{"formula": "Li2ZnSnS4", "sg": "Pc", "measured": "band gap = 2.87 eV (powder, diffuse reflectance)", "xc": "hybrid DFT (HSE06)", "theoretical bandgap energy [eV]": 3.38}
{"formula": "CaOsO3", "sg": "Cmcm, #63", "xc": "DFT (r2SCAN)", "theoretical bandgap energy [eV]": 0.51}